optB86b-vdW predicts that a Sc dopant on a Hf site (Sc<sub>Hf</sub>) (site 2 of 2) in ordered HfAs<sub>0.5</sub>P<sub>0.5</sub> (R3m) (1/26 substitution) has an electronic density of states near the Fermi level (within about 0.4 eV) of 0.222 states/eV per atom.

LDA gives a neutral O vacancy in Y3CuO (Cmcm) (30-atom cell, from the pure elements) (remark: doubtful: it includes the strain energy of another functional's geometry) a formation energy of 6.60 eV.

PBEsol gives the (110) surface of Ac2Cu2O5 (C2/m) (7.8 Å film) a specific surface energy of 0.92 J m⁻².

LAK gives a Ta dopant on a Ti site (Ta<sub>Ti</sub>) in hexagonal C40 titanium disilicide (doped with 16.7% tantalum) an electronic density of states near the Fermi level (within about 0.4 eV) of 0.322 states/eV per atom.

HSE06 predicts that Ca<sub>3</sub>In<sub>4</sub>O<sub>9</sub> (R32) has a volume of 13.8 Å^3/atom.

PET-OMAD-S (machine-learned potential) predicts that the (100) facet of ordered Mg<sub>0.4</sub>Cd<sub>0.6</sub>Te (C2) (15.3 Å thick film) has a specific surface energy of 0.52 J m⁻².

r2SCAN+D3(BJ) predicts that S substituting for Cl (2-fold site) in ICl (Cm) (1 in 16) has a net spin magnetic moment per cell of 1 μ_B and a highest spin magnetic moment among all atomic sites of 0.424 μ_B.

r²SCAN gives Fr<sub>4</sub>RbBr<sub>5</sub> (Immm) a volume of 50.0 Å^3/atom.

HSE06 gives Sn<sub>4</sub>OF<sub>6</sub> (P2<sub>1</sub>2<sub>1</sub>2<sub>1</sub>) a calculated minimum direct band gap of 4.525 eV.

PBEsol gives a Ga dopant on a Pd site (Ga<sub>Pd</sub>) in TaPd (P4/nmm) (1/16 substitution) an electronic density of states near the Fermi level (within about 0.4 eV) of 0.676 states/eV per atom.

r2SCAN+D3(BJ)-ATM predicts that neutral interstitial C (C<sub>i</sub>) in Ag<sub>2</sub>Cu<sub>3</sub>Al<sub>2</sub> (R3m) (28-atom simulation cell) has an electronic density of states near the Fermi level (within about 0.4 eV) of 0.289 states/eV per atom.

HSE06 predicts that a Mn dopant on a Cu site (Mn<sub>Cu</sub>) in Mg<sub>4</sub>La<sub>2</sub>PtCu (Amm2) (1/4 substitution) (remark: doubtful: it includes the strain energy of another functional's geometry) has a ΔE<sub>sub</sub> of 3.34 eV.

PBEsol predicts that Ba<sub>2</sub>PdO<sub>3</sub> (Immm) has an electronic density of states near the Fermi level (within about 0.4 eV) of 0.209 states/eV per atom.

MACE-MPA-0 (machine-learned potential) gives a neutral Pt-on-Y antisite in YRhPt2 (P4/mmm) (32-atom cell, from the pure elements) a formation energy of 3.73 eV.

mBEEF predicts that RbNdO<sub>2</sub> (R-3m) has a volume of 18.8 Å^3/atom. As measured, RbNdO2 (R-3m) has a volume of 18.70 Å³/atom (diffraction).

GAM predicts that the (110) surface of Pt4Ni4Ga (I4/mmm) (11.1 Å film) (remark: doubtful) has a work function φ of 5.08 eV.